C3H10Cl2N2Pt (Pbcm): calculated and measured properties

### Volume
| source | value | notes |
|---|---|---|
| r2SCAN+rVV10 | 10.08 Å³/atom | calculated |
| lab | 10.96 Å³/atom | 296 K, diffraction |